DFT results

[optB88-vdW] tetragonal LiBeAs in P4/nmm, neutral point defect V_As, 48-atom cell (remark: doubtful: the moment doesn't fit the electron count, so bands are partly filled on this k-mesh): net spin magnetic moment per cell = 0.706 μ_B, maximum local spin moment = 0.014 μ_B
[MACE-MPA-0 (machine-learned potential)] orthorhombic MoP in Amm2, neutral point defect Pᵢ, under +2% of biaxial strain in the (10-10) plane, 32-atom cell, P-rich: E_form = 3.03 eV
[LDA] beta-MgCl₂, atomically thin sheet, 1 layer: cleaving energy = 0.17 J/m^2
[MACE-MPA-0 (machine-learned potential)] rhombohedral GaAlO₃ (112̄0) surface in R3̄, 9.9 Å film: surface energy per unit area = 1.56 J/m^2
[LDA] tetragonal TiRuNiAl in P4mm: DOS within ~0.2 eV of EF = 0.386 states/eV per atom, mean Fermi speed = 3.585 10⁵ m/s
[PBE+D3(BJ)] hexagonal Al₄B₄N₄SbAs₃ in P6̄m2: mass density = 3.644 g/cm³, avg. NN distance rNN = 1.898 Å, a-axis length = 6.616 Å, c = 6.656 Å, mean separation ⟨d⟩ between arsenic and its 3 closest neighbors = 1.876 Å, mean separation ⟨d⟩ between antimony and its 3 closest neighbors = 2.015 Å
[rev-vdW-DF2] tetragonal Fe₂PBr in P4mm: a-axis length = 3.489 Å, c = 5.805 Å, mass density = 5.230 g/cm³, avg. NN distance rNN = 2.342 Å, mean interlayer d-spacing = 5.805 Å
[AM05] hexagonal W₆MoN₇ in P6̄m2, point defect Cl_N (site 2 of 4), 14.3% Cl: DOS within ~0.4 eV of EF = 0.491 states/eV per atom
[PBE] orthorhombic Si₂CN₄ (100) surface in Aea2, 8.3 Å film: ionization energy = 6.51 eV
[PBEsol] cubic K (001) surface in Im3̄m, 7.8 Å film: film thickness measured between the outermost atomic centers = 5.348 Å
[PW91] Ba4Sr, (100) film, about 11 Å thick ({210} on the underlying cubic axes), with La for the outermost Ba: work function φ = 2.63 eV
[SevenNet-0 (machine-learned potential)] cubic PdSeS in P2₁3: heat of formation = -0.24 eV per atom
[PBE+D3(BJ)] monoclinic TaMo₃S₅Se₃ in Pm: a-axis length = 5.606 Å, b = 3.237 Å, c = 12.24 Å, lattice angle β of the conventional cell = 90.52 deg
[PBEsol] K2PtC2 in P-3m1: theoretical maximum bandgap in the neighbourhood of the Fermi energy = 0.906 eV, theoretical HOMO-LUMO gap = 0.906 eV
[MACE-MPA-0 (machine-learned potential)] monoclinic Y₂Hf₂O₇ (010) surface in C2/m, 14.1 Å film: surface energy per unit area = 1.28 J/m^2
[PBEsol0] monoclinic Si₃C₂Ge in P2₁, point defect P_C (site 1 of 2), 1 in 8: theoretical maximum bandgap in the neighbourhood of the Fermi energy = 0.636 eV, theoretical HOMO-LUMO gap = 0.000 eV
[optB86b-vdW] B2 RhAl in Pm-3m, (110) surface, 8.5 Å film: theoretical band gap = 0.00 eV
[r2SCAN] hexagonal LuAl₃ (0001) surface in P6₃/mmc, 9.2 Å film: DOS within ~0.2 eV of EF = 0.611 states/eV per atom
[PBE] hexagonal ZrN (101̄0) surface in P6₃/mmc, 11.0 Å film: work function φ = 2.63 eV [measured: ZrN (Fm-3m): work function 3.9 eV]
[PBEsol] orthorhombic HfTiSi₂ in Pmn2₁, neutral point defect V_Ti, 32-atom cell: DOS within ~0.4 eV of EF = 0.413 states/eV per atom
[LDA] monoclinic Hf₄ZrSe₁₀ in C2/m, atomically thin sheet, 2 layers: conduction band minimum below the vacuum level = 5.38 eV
[LDA] ScInGaN3 in P3m1, (11-20) surface, 9.5 Å film (remark: doubtful: it includes the strain energy of another functional's geometry): surface energy per unit area = 2.09 J/m^2
[PBE0@PBE] orthorhombic SrMgF₄ (010) surface in Cmc2₁, 22.1 Å film: conduction band minimum below the vacuum level = 0.93 eV
[HSE06@PBE] cotunnite-type BaH₂: theoretical minimum vertical band gap = 4.423 eV
[PBE] monoclinic In₅GaPSb₂As₃ in Cm: mean separation ⟨d⟩ between antimony and its 4 closest neighbors = 2.819 Å, mean separation ⟨d⟩ between arsenic and its 4 closest neighbors = 2.662 Å
[PBE+D3(BJ)] hexagonal NbMoSe₄ in P6̄m2, neutral point defect Nbᵢ, 24-atom cell (remark: doubtful): DOS within ~0.4 eV of EF = 0.308 states/eV per atom
[LDA] α-MoSi2 in I4/mmm, (001) surface, 11.7 Å film: work function φ = 4.54 eV [measured: MoSi2 (I4/mmm): work function 4.73 eV]
[rSCAN] monoclinic In₂GaAsSb₂ in Pm, neutral point defect Ga_As (next to 4 In), 24-atom cell: theoretical HOMO-LUMO gap = 0.000 eV
[PBEsol] InGaO₃ II: a-axis length = 3.329 Å, c = 12.06 Å, mass density = 6.672 g/cm³, avg. NN distance rNN = 1.992 Å, minimum atomic pair distance r_min = 1.922 Å [measured: a = 3.31, c = 12.039 Å (database record of J. Inorg. Nucl. Chem. 30)]
[PBEsol] cubic GeTe in Fm-3m, (100) surface, 6.0 Å film (remark: doubtful: the cells may differ in a second way, such as a distortion that only some of them made, so their differences needn't come from the stated change): surface energy per unit area = 0.19 J/m^2
[PBEsol] orthorhombic HfZrO₄ in Pmmn, neutral point defect Hf_Zr, 48-atom cell: average outward displacement of the defect's nearest neighbors = -0.015 Å, maximum atomic displacement in the host lattice = 0.017 Å
[rev-vdW-DF2] monoclinic Mo₂S₃Se in Pm: mean atomic volume = 18.4 Å³ per atom